{"compound": "OsV2W", "space_group": "Fm-3m, No. 225", "method": "DFT (r2SCAN)", "atomic volume [Å3/atom]": 14}
{"compound": "O17P8", "space_group": "Pm, No. 6", "method": "DFT (r2SCAN)", "atomic volume [Å3/atom]": 13}
{"compound": "KLiS2Zn", "space_group": "I-4m2, No. 119", "method": "DFT (r2SCAN)", "atomic volume [Å3/atom]": 21}
{"compound": "aluminium oxide hydroxide (AlO(OH))", "space_group": "Pmn21, No. 31", "method": "DFT (PBEsol)", "atomic volume [Å3/atom]": 7, "lab value": "volume = 7.05 Å³/atom (diffraction)"}
{"compound": "AsBeK", "space_group": "Cmcm, No. 63", "method": "hybrid DFT (HSE06)", "atomic volume [Å3/atom]": 27}
{"compound": "dilithium sulfide (Li2S)", "space_group": "P42/mnm, No. 136", "method": "r²SCAN+rVV10", "atomic volume [Å3/atom]": 18, "lab value": "Li2S (Fm-3m): volume = 15.62 Å³/atom (diffraction)"}
{"compound": "Cd2B5O9At·H2O", "space_group": "P1, No. 1", "method": "DFT (r2SCAN)", "atomic volume [Å3/atom]": 11}
{"compound": "ThAl", "space_group": "Cmcm", "method": "r²SCAN+rVV10", "atomic volume [Å3/atom]": 27}
{"compound": "HO3RbS", "space_group": "R3m, No. 160", "method": "DFT (r2SCAN)", "atomic volume [Å3/atom]": 15}
{"compound": "GaO6SbZn2", "space_group": "R3, No. 146", "method": "hybrid DFT (HSE06)", "atomic volume [Å3/atom]": 10}
{"compound": "RuSbTcTi", "space_group": "P4/nmm, No. 129", "method": "r²SCAN+rVV10", "atomic volume [Å3/atom]": 15}
{"compound": "KCu6Se6", "space_group": "Fmmm", "method": "DFT (r2SCAN)", "atomic volume [Å3/atom]": 24}
{"compound": "Au4Sr5Te3", "space_group": "P-3m1, No. 164", "method": "r²SCAN+rVV10", "atomic volume [Å3/atom]": 31}
{"compound": "Fe2Ge", "space_group": "Pbcm, No. 57", "method": "DFT (r2SCAN)", "atomic volume [Å3/atom]": 12}
{"compound": "ZnBe2S3", "space_group": "Pmn21", "method": "DFT (r2SCAN)", "atomic volume [Å3/atom]": 16}
{"compound": "KS4Ta2", "space_group": "Pmm2, No. 25", "method": "DFT (r2SCAN)", "atomic volume [Å3/atom]": 22}
{"compound": "C2KO2Zr3", "space_group": "R-3m, No. 166", "method": "DFT (PBEsol)", "atomic volume [Å3/atom]": 13}
{"compound": "NaBi3O4Br2", "space_group": "Amm2", "method": "DFT (r2SCAN)", "atomic volume [Å3/atom]": 20}
{"compound": "RbTe2Y", "space_group": "P63/mmc, No. 194", "method": "r²SCAN+rVV10", "atomic volume [Å3/atom]": 37}
{"compound": "C2CdO6Zn", "space_group": "P-1, No. 2", "method": "DFT (r2SCAN)", "atomic volume [Å3/atom]": 10}
{"compound": "cadmium indium selenide (CdIn2Se4)", "space_group": "I-42m, No. 121", "method": "r²SCAN+rVV10", "atomic volume [Å3/atom]": 28}
{"compound": "MgP2Zn", "space_group": "P4/mmm, No. 123", "method": "DFT (r2SCAN)", "atomic volume [Å3/atom]": 17}
{"compound": "AlBr4I", "space_group": "C2/c, No. 15", "method": "rev-vdW-DF2", "atomic volume [Å3/atom]": 33}
{"compound": "H2PdRh2", "space_group": "I-4m2, No. 119", "method": "DFT (r2SCAN)", "atomic volume [Å3/atom]": 10}
{"compound": "Cs2Mg3O16W4", "space_group": "I-42d, No. 122", "method": "DFT (r2SCAN)", "atomic volume [Å3/atom]": 19}
{"compound": "MgNa2P", "space_group": "P4/nmm, No. 129", "method": "DFT (r2SCAN)", "atomic volume [Å3/atom]": 25}
{"compound": "BaCdS2", "space_group": "Pnma, No. 62", "method": "DFT (r2SCAN)", "atomic volume [Å3/atom]": 27, "lab value": "volume = 26.38 Å³/atom (diffraction)"}
{"compound": "AuNbTi", "space_group": "P4/nmm, No. 129", "method": "DFT (r2SCAN)", "atomic volume [Å3/atom]": 17}
{"compound": "Be2H2Zr", "space_group": "P-3m1, No. 164", "method": "DFT (r2SCAN)", "atomic volume [Å3/atom]": 8}
{"compound": "Ba2O3Pd", "space_group": "Immm, No. 71", "method": "DFT (r2SCAN)", "atomic volume [Å3/atom]": 18, "lab value": "volume = 17.39 Å³/atom (diffraction)"}
{"compound": "HfN2Sc", "space_group": "P63/mmc, No. 194", "method": "DFT (r2SCAN)", "atomic volume [Å3/atom]": 11}
{"compound": "As2Ni2Tb", "space_group": "P4/nmm, No. 129", "method": "DFT (r2SCAN)", "atomic volume [Å3/atom]": 16}